## hexagonal PdTe
PET-OMAD-S (machine-learned potential) results
Voigt–Reuss–Hill shear modulus: 24.05 GPa
Hill-averaged Young's modulus: 67.21 GPa
c11: 140.0 GPa
c12: 102.8 GPa
c13: 83.68 GPa
c33: 160.5 GPa

## NbP₂ (C2/m, monoclinic)
PBEsol results
Voigt–Reuss–Hill shear modulus: 110.4 GPa
Hill-averaged Young's modulus: 271.4 GPa
Poisson's ratio ν_H in the Hill approximation: 0.229
longitudinal wave velocity of the polycrystalline aggregate: 7.558 km s⁻¹
shear sound speed (polycrystalline): 4.483 km s⁻¹
Debye temperature from elastic constants: 591.6 K

## AlC₂InTi₆ (Fm3̄m, cubic)
PET-MAD-S 1.6 (machine-learned potential) results
Voigt–Reuss–Hill shear modulus: 73.03 GPa
Hill-averaged Young's modulus: 188.4 GPa
max. Γ phonon freq. (computed cell): 641.5 1/cm
ΔH_mix relative to Ti₃AlC (Pm3̄m) and Ti₃InC (Pm3̄m): 1.410 meV atom⁻¹
Poisson's ratio ν_H in the Hill approximation: 0.290
longitudinal wave velocity of the polycrystalline aggregate: 6.967 km s⁻¹

## B1 NSc
PBEsol results
Voigt–Reuss–Hill shear modulus: 165.3 GPa
Hill-averaged Young's modulus: 393.9 GPa
c11: 426.0 GPa
c12: 106.3 GPa
c44: 169.0 GPa
max. Γ phonon freq. (computed cell): 534.6 1/cm

## Cr (Im-3m), at 4 GPa
PET-OMAD-S (machine-learned potential) results
Voigt–Reuss–Hill shear modulus: 98.10 GPa
Hill-averaged Young's modulus: 261.9 GPa
c11: 455.0 GPa
c12: 169.7 GPa
c44: 76.05 GPa
Poisson's ratio ν_H in the Hill approximation: 0.335
lab value: Cr (Im-3m): shear modulus = 115 GPa (293 K, isotropic aggregate); Cr (Im-3m) at ambient pressure: Young's modulus = 289 GPa (293 K), C11 = 350 GPa (single crystal, 293 K), Poisson's ratio = 0.21 (polycrystal, 295 K); Cr (bcc, Im-3m) at ambient pressure: C12 = 67 GPa, C44 = 100.8 GPa (single crystal, 298 K)

## Al₂CGe (P6₃/mmc, hexagonal)
PBEsol results
Voigt–Reuss–Hill shear modulus: 74.39 GPa
Hill-averaged Young's modulus: 186.3 GPa
c11: 283.9 GPa
c12: 91.22 GPa
c13: 18.01 GPa
c33: 308.9 GPa

## AlAs₂Ga₂Sb (I4̄m2, tetragonal)
PET-OMat-S (machine-learned potential) results
Voigt–Reuss–Hill shear modulus: 33.92 GPa
Hill-averaged Young's modulus: 84.63 GPa
c11: 107.0 GPa
c12: 21.37 GPa
c13: 40.40 GPa
c33: 84.23 GPa

## LiPd (P6̄m2, hexagonal)
PET-OMAD-S (machine-learned potential) results
Voigt–Reuss–Hill shear modulus: 40.73 GPa
Hill-averaged Young's modulus: 106.5 GPa
c11: 192.0 GPa
c12: 90.41 GPa
c13: 35.12 GPa
c33: 145.7 GPa

## CuMo₃ (Pm3̄m, cubic)
PET-OMAD-S (machine-learned potential) results
Voigt–Reuss–Hill shear modulus: 59.27 GPa
Hill-averaged Young's modulus: 163.8 GPa
c11: 257.7 GPa
c12: 218.6 GPa
c44: 119.0 GPa
Poisson's ratio ν_H in the Hill approximation: 0.382

## CuAu-ordered GaAs₀.₅Sb₀.₅ (P4̄m2, tetragonal)
PET-OMAD-S (machine-learned potential) results
Voigt–Reuss–Hill shear modulus: 32.72 GPa
Hill-averaged Young's modulus: 81.60 GPa
c11: 101.8 GPa
c12: 19.74 GPa
c13: 39.42 GPa
c33: 82.86 GPa

## beta-CSi
PBEsol results
Voigt–Reuss–Hill shear modulus: 187.9 GPa
Hill-averaged Young's modulus: 439.1 GPa
c11: 389.6 GPa
c12: 136.7 GPa
c44: 244.9 GPa
lab value: shear modulus = 168.3 GPa (β, cubic), Young's modulus = 450 GPa (polycrystal, CVD, average of commercial grades), C11 = 390 GPa (cubic), C12 = 142 GPa (cubic), C44 = 256 GPa (cubic)

## Mg₂Si (Fm3̄m, cubic), under uniaxial strain of -1.5% in the [001] direction
PBEsol results
Voigt–Reuss–Hill shear modulus: 45.19 GPa
Hill-averaged Young's modulus: 107.7 GPa
energy relative to the unstrained structure: 1.664 meV atom⁻¹
uniaxial normal stress (compression negative): -1.689 GPa
Poisson's ratio ν_H in the Hill approximation: 0.191
longitudinal wave velocity of the polycrystalline aggregate: 7.629 km s⁻¹
lab value: unstrained Mg2Si (Fm-3m): shear modulus = 47.6 GPa (Voigt average from measured stiffnesses), Poisson's ratio = 0.18; unstrained Mg2Si (antifluorite, Fm-3m): Young's modulus = 120 GPa